First-principles data

compound & symmetry & system & functional & remark & result & measured \\
\hline
Co5Fe2 & C2/m, No. 12 & - & r²SCAN & - & net magnetic moment μ 2.2 Bohr magnetons per atom & - \\
ZnGeAsP & I2_12_12_1, No. 24 & (0 1 3) surface plane & r²SCAN & - & surface energy per unit area 0.8 J/m2 & - \\
Bi2Ge3Se6 & R3m, No. 160 & - & rev-vdW-DF2 & - & calculated band gap 0.0 eV & - \\
Ag3SrF6 & Cmmm, No. 65 & - & HSEsol & - & formation energy -2.0 eV per atom & - \\
MgMn8Si10O30 & P1 & - & r²SCAN & the magnetic order is undecided & maximum atomic magnetic moment μ_max 4.18 μB; saturation magnetization 0.37 T; FM stabilisation energy against the most favourable competing order -7 meV per magnetic atom & - \\
SbSe2 & C2/m, No. 12 & - & HSE06 & - & calculated band gap 1.2 eV & - \\
MnMgTe4 & P2_1/c, No. 14 & - & r²SCAN & - & calculated band gap 0.6 eV & - \\
GaBeCuSe3 & Cc, No. 9 & (3 3 -1) surface plane & r2SCAN+rVV10 & - & surface energy per unit area 0.6 J/m2 & - \\
CrAlCa2O5 & Ima2, No. 46 & - & r²SCAN & - & net magnetic moment μ 0.0 Bohr magnetons per atom & - \\
AgLiF2 & R-3m, No. 166 & - & r²SCAN & - & structural energy difference, chalcopyrite-type minus given structure 31 meV per atom & - \\
IrMn2 & Cmcm, No. 63 & - & PBEsol+DMFT at 600 K with a fixed double counting, paramagnetic & - & gap in the paramagnetic DMFT spectral function 0.0 eV; largest equal-time local moment ⟨m_z²⟩^(1/2) from dynamical mean-field theory (DMFT) 3.62 μB; long-time local moment from DMFT 3.41 μB & - \\
epsilon-dititanium nitride & - & - & r²SCAN & - & mean atomic volume 12 Å3/atom & volume = 12.37 Å³/atom (diffraction) \\
MgSi7P10 & P1, No. 1 & - & r²SCAN & - & shear modulus G 33 GPa; modulus of elasticity in tension 80 GPa & - \\
PtCs2H6 & Fm-3m, No. 225 & - & r²SCAN & - & formation energy -0.5 eV per atom & - \\
TlSe-type thallium indium ditelluride & - & - & HSE06+D3 & - & HSE06 bulk modulus 29 GPa; HSE06 shear modulus G 20 GPa; E (HSE06) 48 GPa; average speed of sound 1.756 km/s; smallest directional shear modulus 15.2 GPa & bulk modulus = 19.4 GPa (tetragonal TlSe-type (B37), powder, high-pressure synchrotron XRD) \\
Sc5S7 & P-1, No. 2 & - & r²SCAN & - & net magnetic moment μ 0.0 Bohr magnetons per atom & - \\
BeAg2SiS4 & Pc, No. 7 & - & HSE06 & - & calculated minimum direct band gap 3.58 eV; calculated energy gap including spin-orbit interaction 3.54 eV & - \\
Pd2S3 & Pmmn, No. 59 & (0 0 1) surface plane & r2SCAN+rVV10 & - & surface energy per unit area 0.1 J/m2 & - \\
CoV2Ti2 & I4/mmm, No. 139 & - & r²SCAN & - & mass density 6.12 g/cm³; formation energy with respect to competing phases 18 meV per atom; energy of cohesion 4.84 eV per atom; total density of states (TDOS) at EF 1.08 per eV per atom & - \\
VP2 & C2/m & - & r²SCAN & - & net magnetic moment μ 0.0 Bohr magnetons per atom & - \\
Ba2MnO4 & I4/mmm & - & r²SCAN & - & formation energy -2.6 eV per atom & - \\
GaNiZr & P-62c, No. 190 & (0001) surface plane, no spin & r²SCAN & - & surface energy per unit area 2.1 J/m2 & - \\
alpha-Si3N4 & P31c & - & r2SCAN+rVV10 & - & net magnetic moment μ 0.0 Bohr magnetons per atom & - \\
V2ScO4 & I4_1/amd, No. 141 & (1 1 0) surface plane & r²SCAN & - & surface energy per unit area 1.3 J/m2 & - \\
Fe3VSi2 & P-3m1, No. 164 & - & r2SCAN+DMFT at 600 K with a fixed double counting & - & spectral weight on magnetic ions normalised to the total at the poorer edge of the DMFT energy gap, assigned 0 if there is no gap or a broad band sets it 0.00 %; DMFT average long-lived local moment per Fe atom 0.39 μB & - \\
InAg2BO4 & I-4, No. 82 & - & r²SCAN & - & net magnetic moment μ 0.0 Bohr magnetons per atom & - \\
lithium ruthenate (Li2RuO3) & C2/m, No. 12 & - & HSE06 & - & calculated band gap 1.4 eV & Li2RuO3 (monoclinic dimerized honeycomb (valence bond crystal), P21/m): band gap = 0.11 eV (single crystal, 300 K, infrared reflectance with Tauc-Lorentz fit) \\
lead dioxide (PbO2) & I-42d, No. 122 & - & r²SCAN & - & mass density 6.29 g/cm³; formation energy with respect to competing phases 377 meV per atom; energy of cohesion 3.42 eV per atom & PbO2 (P42/mnm): density = 9.643 g/cm³ (293 K), cohesive energy = 3.34 eV per atom (heats of formation) \\
Th5Si6 & Cmmm & - & derived from the RPA on the volume (on r2SCAN's orbitals) & - & RPA partial density of Th 7.60 g/cm³ & - \\
ZrCa2O4 & Pbam, No. 55 & - & r2SCAN+rVV10 & - & formation energy -3.6 eV per atom & - \\
MnTaGe & P-62m, No. 189 & - & r²SCAN & the magnetic order is undecided & net magnetic moment μ 0.3 Bohr magnetons per atom & - \\
Sn2Mg5Sr & Immm, No. 71 & - & r²SCAN & - & mass density 3.50 g/cm³; formation energy with respect to competing phases 47 meV per atom; energy of cohesion 2.41 eV per atom; total density of states (TDOS) at EF 0.28 per eV per atom & - \\